Crystal; Space group; Method; Remark; Magnetic moment [μB/atom]; observed
Sr₁₂Co₅MnGa₆As₆O₁₈; C222; r2SCAN; -; 0.00; -
GaMo₃O₆; R-3; r2SCAN; -; 0.00; -
Pd₅Te₃; Ama2; r2SCAN+rVV10; -; 0.00; -
La₂Co₂S₅; P2₁/c; r2SCAN+rVV10; the magnetic order is undecided; 0.00; -
MgVSiO₄; Imma; r2SCAN; -; 0.00; -
Co2VGa; Fm-3m; r2SCAN; -; 0.50; saturation moment per atom 0.48 μB
Ti₂VFe₃Ge₃; Pnma; r2SCAN; the magnetic order is undecided; 0.00; -
Sr₂La₂O₅; Cmce; HSE06; -; 0.00; -
NiTeO₄; I4₁md; r2SCAN+U; -; 0.00; -
ZrW; R-3m; r2SCAN; -; 0.01; -
Y₃O₃TeCl; R3m; r2SCAN+rVV10; -; 0.00; -
Cr₂CoGa₂; I4/mmm; BEEF-vdW; -; 0.00; -
Te₂Se₂O₃; P2₁2₁2₁; r2SCAN+rVV10; -; 0.00; -
Cs₄Ag₂WSiS₈; C2; HSE06; -; 0.00; -
Cu₅Sc₆VO₁₃; Pmm2; r2SCAN+U; the magnetic order is undecided; 0.08; -
CuNiCoFeO₄; P2/c; r2SCAN+U; -; 0.00; -